- MoAs (space group P63/mmc): PET-OMat-S (machine-learned potential) V/N 16 Å³/atom
- cubic TiS2 (space group Fd-3m), at 4 GPa: PET-OMAD-S (machine-learned potential) V/N 17 Å³/atom; vs observed: TiS2 (C2/m) at ambient pressure: volume = 39.12 Å³/atom (diffraction)